First-principles data

SrZnO2 in Pnma was studied in MACE-MPA-0 (machine-learned potential), where its mean atomic volume equals 14 Å3/atom. In the lab, it shows a volume of 13.90 Å³/atom (diffraction).
NiMnYGe$_{2}$ in I$\bar{4}$m2 was studied in PBEsol, where its magnetic moment per atom equals 0.6 μB per atom.
Substitutional gold on the platinum site (next to 4 Co, 4 Mn, 2 Ni and 2 Pt) in Ni$_{5}$Pt$_{2}$Co$_{2}$Mn$_{3}$ in Pm (1-in-4 replacement) was studied in GAM (remark: doubtful: it includes the strain energy of another functional's geometry), where its substitution energy E$_{sub}$ equals 0.7 eV.
A film with its surfaces parallel to the (100) planes of PtCoSr$_{2}$O$_{6}$ (ca. 8 Å thick, outermost oxygen exchanged for selenium) was studied in PBEsol, where its avg. NN distance r$_{NN}$ equals 2.077 Å, its vertical distance between the top and bottom atoms equals 9.436 Å and its distance from a substituted site to the nearest host atom in the film equals 2.192 Å.
The (11-20) surface of Mg2SeTe in P3m1 (8.8 Å film) was studied in HSE06, where its calculated minimum direct band gap equals 3.414 eV.
Within MVS, the (110) surface of MgAgBi in F-43m (21.1 Å film) is found to have an electron work function of 4.1 eV.
Within OFR2, a neutral vacancy on the nickel sublattice (12-fold site) in InNi$_{5}$P in P4/mmm (simulation box of 28 atoms) is found to have a near-Fermi-level density of states (DOS, window half-width ≈ 0.4 eV) of 0.456 states/eV per atom.
Within r2SCAN+D3(BJ), substitutional phosphorus on the oxygen site (site 1 of 3) in USeO$_{5}$ in P2$_{1}$/m (1-in-20 replacement) is found to have a calculated widest band gap in the vicinity of the Fermi level of 0.964 eV and a calculated HOMO-LUMO gap of 0.964 eV.
Na$_{5}$BrI$_{4}$ in I4/mmm was studied in r2SCAN, where its mean atomic volume equals 32 Å3/atom.
Hf$_{2}$Sb in I4/mmm was studied in r2SCAN, where its enthalpy of formation equals -0.4 eV per atom.
Within r2SCAN, substitutional iron on the silver site in CdAg$_{2}$GeS$_{4}$ in Pmn2$_{1}$ (1-in-8 replacement) is found to have a unit-cell edge length a of 7.815 Å, a length of lattice vector b of 7.022 Å, a c-axis length of 6.616 Å, a mean dopant-site bond length (CN = 4) of 2.338 Å and a volumetric strain based on volume per atom of -1.298 %.
Within MEAM (force field), Ni$_{3}$Co$_{2}$ in C2/m is found to have a compression modulus of 198 GPa.
The (1 0 0) facet of GaIn$_{4}$As$_{5}$ in I$\bar{4}$ (film thickness 19.0 Å) was studied in WC, where its E$_{vac}$ − E$_{CBM}$ equals 3.8 eV.
Substitutional niobium on the copper site in spinel GeCu$_{2}$O$_{4}$ in I4$_{1}$/amd (1-in-8 replacement) was studied in PET-OMat-S (machine-learned potential), where its substitution energy E$_{sub}$ equals -4.2 eV.
Na substituting for Ti in NiAs-type TiSe in P63/mmc (1 in 18) was studied in HSE06, where its near-Fermi-level density of states (DOS, window half-width ≈ 0.4 eV) equals 0.540 states/eV per atom.
A neutral gallium-on-hafnium antisite defect in Ga$_{4}$Co$_{2}$Hf$_{3}$ in P3 (27-atom supercell, referenced to the pure elements) was studied in r2SCAN+SOC (remark: doubtful: it includes the strain energy of another functional's geometry), where its defect formation energy equals 2.0 eV.